## Hf2TaS4Se2 in C2/m
SCAN+rVV10 results
remark: doubtful: it includes the strain energy of another functional's geometry
heat of formation: -1.45 eV per atom

## N2VZr2(110) surface in C2/m, monoclinic, d_slab = 16.4 Å
HSE06 results
remark: doubtful: it includes the strain energy of another functional's geometry
E_surf: 2.74 J m-2

## NO2Tl(10-10) surface in P3_121, trigonal, d_slab = 6.4 Å
r²SCAN results
E_surf: 0.14 J m-2

## LaPd6Te2(100) surface in I4mm, tetragonal, d_slab = 4.1 Å
BEEF-vdW results
electronic density of states near the Fermi level (within about 0.2 eV): 0.632 states/eV per atom

## V9Mo2 in C2/m, (110) surface, 11.9 Å film
r2SCAN+SOC results
WF: 4.11 eV

## C3In2N3Ti8 in P-3m1, trigonal
GGA-PBEsol results
heat of formation: -1.22 eV per atom

## C2HfN2Ti3 in P4/mmm, tetragonal, molybdenum atom occupying a titanium lattice site (next to 4 C and 2 N), 1 out of 12
r²SCAN results
cell parameter a: 4.391 angstrom
unit cell dimension c: 4.345 angstrom
average nearest-neighbor distance at the 6-coordinate dopant site: 2.228 angstrom
change in average atomic volume: 0.045 %

## CdHgSe4Zn2 in P1, triclinic, neutral cadmium-on-mercury antisite, 32-atom cell, μ_i = μ_i(pure element)
MACE-MPA-0+D3(BJ) (machine-learned potential) results
defect formation enthalpy ΔH_f: -0.80 eV

## pyrochlore In2O7Si2, hydrogen atom occupying an oxygen lattice site (4-fold site), 1 out of 28
GGA-PBEsol results
energy of substitution: 5.18 eV

## GdBiO4 in P21/c
r²SCAN results
Θ_D (elastic): 362.1 K

## Sc5HfZn6 in Cmmm, (010) surface, 14.0 Å film
GGA-PBEsol results
WF: 3.87 eV

## Pt8In in I4/mmm
r²SCAN results
cell parameter a: 8.428 angstrom
unit cell dimension c: 3.970 angstrom
crystallographic density D_x: 19.73 g cm⁻³
avg. NN distance r_NN: 2.804 angstrom
minimum nearest-neighbour distance: 2.802 angstrom

## Ge4SeTe3 in Cm, neutral Se-on-Te antisite (site 1 of 2), 24-atom cell, from the pure elements
HSE06 results
remark: doubtful: it includes the strain energy of another functional's geometry
defect formation enthalpy ΔH_f: -0.11 eV

## Ge6Os7Yb4 in Im-3m, cubic, neutral interstitial boron, 34-atom cell, μ_i = μ_i(pure element)
GGA-PBEsol results
defect formation enthalpy ΔH_f: 0.95 eV

## C4HfNbTa2 in R3m, rhombohedral, tungsten atom occupying a hafnium lattice site, 1 out of 4
r2SCAN+rVV10 results
electronic density of states near the Fermi level (within about 0.4 eV): 0.300 states/eV per atom

## Ag2AsCuO4 in P1, triclinic
r²SCAN results
heat of formation: -0.77 eV per atom

## GaInPSb in Cm, monoclinic
MS-B86bl results
theoretical band gap: 0.00 eV

## Cu2Sb-type AlGeMn in P4/nmm, tetragonal, arsenic atom occupying a germanium lattice site, 1 out of 8
r²SCAN results
remark: doubtful
energy of substitution: -0.10 eV

## GeInS3 in C2/m, monoclinic, free-standing 2D crystal, 2 ML
HISS results
electron affinity (EA): 4.45 eV

## SeSn3Te2 in P-3m1, trigonal, antimony atom occupying a selenium lattice site, 1 out of 4
r²SCAN results
cell parameter a: 4.415 angstrom
unit cell dimension c: 10.87 angstrom
average nearest-neighbor distance at the 6-coordinate dopant site: 3.055 angstrom
change in average atomic volume: 0.303 %

## Rb2Ni3S4 in Fmmm
evGW0@PBEsol results
theoretical largest gap near E_F: 1.878 eV
theoretical energy gap between occupied and unoccupied states: 1.878 eV

## Au2Cd3Se12Te6Zn13 in P1, triclinic, closely spaced dopants
r²SCAN results
d_min(Au–Au): 2.729 angstrom

## Ti2Au2C in R-3m, (10-11) surface, 7.9 Å film
r²SCAN results
avg. NN distance r_NN: 2.355 angstrom
slab thickness between the outermost nuclei: 6.834 angstrom
minimum nearest-neighbour distance: 2.051 angstrom

## O4SnSr2 in Cmce, orthorhombic, bismuth atom occupying a tin lattice site, 1 out of 4
B1WC results
theoretical largest gap near E_F: 1.996 eV
theoretical energy gap between occupied and unoccupied states: 1.018 eV
net spin magnetic moment per cell: 1 μB
largest local magnetic moment (spin contribution): 0.188 μB
experiment: undoped O4SnSr2 (Cmce): optical gap = 4.6 eV (roughly, at an unstated temperature, by optical absorption)